First-principles data

## SnSi2O6 (C222), at 4 GPa
rigid-ion Morse (force field) results
volume per atom: 16.2 Å³/atom

## β-tridymite silica (P6_3/mmc, hexagonal), -1% biaxial strain parallel to (11-20)
PET-OMAD-S (machine-learned potential) results
volume per atom: 17.0 Å³/atom
experimental value: unstrained SiO2 (P63/mmc): volume 15.23 Å³/atom (diffraction)

## V4W4SnSi3 (P-43m, cubic)
PET-OMat-S (machine-learned potential) results
volume per atom: 18.1 Å³/atom

## NiSbTe4 (P2/m, monoclinic), +1.6% biaxial strain parallel to (010)
DFT (LDA) results
volume per atom: 26.5 Å³/atom

## Ca2ZrTiO6 (Amm2, orthorhombic)
DFT-PBE results
volume per atom: 13.5 Å³/atom

## Ta2W2CN (P2/m), +0.75% uniaxial strain along [100]
DFT-PBEsol results
volume per atom: 12.8 Å³/atom

## Fe7Co (P2/m), -3% uniaxial strain along [010]
MEAM (force field) results
volume per atom: 11.5 Å³/atom

## CaMg2AsBi (P3m1, trigonal)
DFT-PBEsol results
volume per atom: 26.1 Å³/atom